DFT results

Ba3Bi2CrO3 in P-6m2, no. 187 was studied in r2SCAN, where its largest atomic moment equals 2.28 μB, its magnetisation equals 0.00 T, its size of the spin polarisation at Fermi level equals 0.0 % and its lead of parallel spins over the best other order equals -192 meV per magnetic atom.
Within r2SCAN, MnNb2O7 in C2/c, no. 15 is found to have a largest atomic moment of 2.46 μB, a magnetisation of 0.00 T and a lead of parallel spins over the best other order of -6 meV per magnetic atom.
GaVO3 in R3c, no. 161 was studied in r2SCAN+U, where its largest atomic moment equals 1.56 μB, its magnetisation equals 0.47 T and its lead of parallel spins over the best other order equals 6 meV per magnetic atom.
Within r2SCAN, La2NiVO6 in P2_1/c, no. 14 (remark: the magnetic order is undecided) is found to have a largest atomic moment of 1.61 μB, a magnetisation of 0.29 T and a lead of parallel spins over the best other order of 0.0 meV per magnetic atom.
Co2(OH)3Br (cobalt hydroxybromide) in R-3m, no. 166 was studied in r2SCAN (remark: the magnetic order is undecided), where its largest atomic moment equals 2.61 μB, its magnetisation equals 0.34 T and its lead of parallel spins over the best other order equals -8 meV per magnetic atom.
Gd6PdGa3 in Immm, no. 71 was studied in r2SCAN, where its largest atomic moment equals 7.41 μB, its magnetisation equals 2.16 T, its size of the spin polarisation at Fermi level equals 14 % and its lead of parallel spins over the best other order equals 18 meV per magnetic atom.
Within r2SCAN+U, Li5Fe3O8 in F222, no. 22 is found to have a largest atomic moment of 3.95 μB, a magnetisation of 0.25 T and a lead of parallel spins over the best other order of -13.6 meV per magnetic atom.
Within r2SCAN, Co8H in Fm-3m, no. 225 is found to have a largest atomic moment of 2.05 μB, a magnetisation of 1.90 T, a size of the spin polarisation at Fermi level of 68 % and a lead of parallel spins over the best other order of 108 meV per magnetic atom.
KGd4O2N3 in R-3m, no. 166 was studied in r2SCAN (remark: the magnetic order is undecided), where its largest atomic moment equals 6.93 μB, its magnetisation equals 2.05 T, its size of the spin polarisation at Fermi level equals 100 % and its lead of parallel spins over the best other order equals 0.0 meV per magnetic atom.
MnPdF4 in Pmmm, no. 47 was studied in r2SCAN+U, where its largest atomic moment equals 4.26 μB, its magnetisation equals 0.00 T and its lead of parallel spins over the best other order equals -81 meV per magnetic atom.
Within r2SCAN+rVV10, NaNi2BeAs in I4/mmm, no. 139 is found to have a largest atomic moment of 0.27 μB, a magnetisation of 0.00 T, a size of the spin polarisation at Fermi level of 0.0 % and a lead of parallel spins over the best other order of -4 meV per magnetic atom.
Within r2SCAN, Ba2Cu3O6 in Pmmm, no. 47 is found to have a largest atomic moment of 0.26 μB, a magnetisation of 0.07 T, a size of the spin polarisation at Fermi level of 99 % and a lead of parallel spins over the best other order of 2 meV per magnetic atom.
orthorhombic LuFeO3 in Pnma, no. 62 was studied in r2SCAN, where its largest atomic moment equals 3.80 μB, its magnetisation equals 0.00 T and its lead of parallel spins over the best other order equals -270 meV per magnetic atom. In experiments on it, the saturation magnetisation is 0.0119 T (orthoferrite, weak net moment). In experiments on LuFeO3 (P63cm), the ordered moment is 2.84 μB (for Fe, at 6 K, by neutron diffraction, on a bulk sol-gel sample).
EuIrSi3 in I4mm was studied in PBE, where its largest atomic moment equals 6.60 μB, its magnetisation equals 0.00 T, its size of the spin polarisation at Fermi level equals 0.0 % and its lead of parallel spins over the best other order equals -6 meV per magnetic atom.
Within r2SCAN, Co2P (dicobalt phosphide) in P4/nmm, no. 129 is found to have a largest atomic moment of 1.09 μB, a magnetisation of 0.00 T, a size of the spin polarisation at Fermi level of 0.0 % and a lead of parallel spins over the best other order of -20 meV per magnetic atom.
Within PBE, Rb2MnI6 in Fm-3m, no. 225 is found to have a largest atomic moment of 3.22 μB, a magnetisation of 0.00 T and a lead of parallel spins over the best other order of -5.5 meV per magnetic atom.